First-principles data

K$_2$TeI$_2$Br$_2$ (Pmmn, orthorhombic)
functional: PET-OMAD-S (machine-learned potential)
transverse speed of sound in a polycrystal: 1.282 km/s
elastic Debye temperature: 126.0 K

CaSiF6 (R-3)
functional: PBE0
calculated smallest direct gap: 10.54 eV
median energy of the optical transitions: 20.21 eV

Zn$_2$MgO$_3$ (I$\bar{4}$m2, tetragonal), +2% biaxial strain parallel to (110)
functional: r²SCAN
volume: 12 Å³/atom

AuIrHf (Cmcm, orthorhombic)
functional: SevenNet-0 (machine-learned potential)
formation energy: -0.7 eV/atom

NaGeSb (P6$_3$mc, hexagonal)
functional: r²SCAN
remark: doubtful: the gap is so narrow that the bands may be inverted
electron effective mass: 0.24 m_e

Pb$_2$CaSe$_3$ (I4/mmm, tetragonal)
functional: PBEsol
volume: 27 Å³/atom

EuNiGe3 (I4mm)
functional: rSCAN
volume: 18 Å³/atom

Hf$_6$N$_6$TeS$_2$ (P$\bar{3}$1m, trigonal)
functional: LDA
remark: doubtful: it includes the strain energy of another functional's geometry
formation energy: -1.9 eV/atom

Au$_2$MgSiS$_2$Se$_2$ (C2, monoclinic)
functional: MS0
calculated band gap: 2.7 eV

NiInSb (F$\bar{4}$3m, cubic)
functional: SevenNet-0 (machine-learned potential)
shear modulus (Hill average): 17.04 GPa
Young's modulus (Hill average): 47.98 GPa
elastic constant C11: 121.1 GPa
elastic constant C12: 69.39 GPa
elastic constant C44: 12.82 GPa
Poisson's ratio (Hill average): 0.408

In$_2$Pb$_2$O$_5$ (Immm, orthorhombic)
functional: r²SCAN
formation energy: -1.1 eV/atom

NaC$_9$H$_7$O$_7$ (P$\bar{1}$, triclinic), -1% [001] uniaxial strain
functional: r²SCAN
calculated band gap: 3.5 eV

GeO2 (Ama2)
functional: PBEsol+D3(BJ)
remark: doubtful
hole mass (harmonic mean over directions): 4.063 m_e

Ga2IBr (C2/m), -2.4% biaxial strain in the (001) plane, other dimensions held
functional: rev-vdW-DF2
energy relative to the unstrained cell: 7.328 meV/atom
mean in-plane stress, positive in tension: -1.363 GPa

Au$_2$La$_3$ (I4/mmm, tetragonal)
functional: SevenNet-l3i5 (machine-learned potential)
remark: doubtful: it relaxed to a cell whose proportions differ from the given one's by over 8%
elastic constant C44: 12.36 GPa
Poisson's ratio (Hill average): 0.369
longitudinal speed of sound in a polycrystal: 2.646 km/s
transverse speed of sound in a polycrystal: 1.205 km/s
elastic Debye temperature: 129.8 K

C$_{24}$H$_{20}$O$_4$ (P2$_1$/c, monoclinic), pressurized to 4 GPa
functional: r2SCAN+D3(BJ)
volume: 8 Å³/atom
experiment: C24H20O4 (P21/c) at ambient pressure: volume 9.59 Å³/atom (270 K, diffraction)

Cu$_4$Pd$_5$ (I4/mmm, tetragonal), +2% biaxial (100) strain at constant perpendicular cell length
functional: HSE06
density of states within about 0.2 eV of the Fermi level: 0.330 states/eV per atom
energy relative to the unstrained cell: 10.86 meV/atom
mean in-plane stress, positive in tension: 6.003 GPa

PuTl$_2$Cl$_6$ (P$\bar{3}$m1, trigonal)
functional: r²SCAN
remark: doubtful
hole mass (harmonic mean over directions): 2.371 m_e

WAlInS$_6$ (P$\bar{3}$1c, trigonal)
functional: PET-MAD-S 1.6 (machine-learned potential)
remark: without LO-TO splitting
highest zone-center phonon: 411 cm-1

Sn$_6$Ge$_5$Si (P3m1, trigonal)
functional: PBEsol
volume: 28 Å³/atom

Mo$_2$Ti$_3$C$_2$N$_3$ (R3m, rhombohedral)
functional: r²SCAN
formation energy: -1.0 eV/atom

Li2ThAs2 (P-3m1)
functional: HSE06
elastic constant C33: 94.31 GPa
elastic constant C44: 33.89 GPa
Poisson's ratio (Hill average): 0.220
longitudinal speed of sound in a polycrystal: 4.268 km/s
transverse speed of sound in a polycrystal: 2.556 km/s
elastic Debye temperature: 299.9 K

Bi$_4$Hf$_5$ (I4/m, tetragonal), +1.6% biaxial strain parallel to (001)
functional: LDA
density of states within about 0.2 eV of the Fermi level: 0.944 states/eV per atom

RuTl$_2$Cl$_2$Br$_4$ (C2/m, monoclinic), -1.5% biaxial strain parallel to (010)
functional: PBEsol
density of states within about 0.2 eV of the Fermi level: 0.535 states/eV per atom
spin polarisation near the Fermi level: -87.15 %
largest spin moment on one atom: 1.272 μB
energy relative to the unstrained cell: 1.274 meV/atom
mean in-plane stress, positive in tension: -0.456 GPa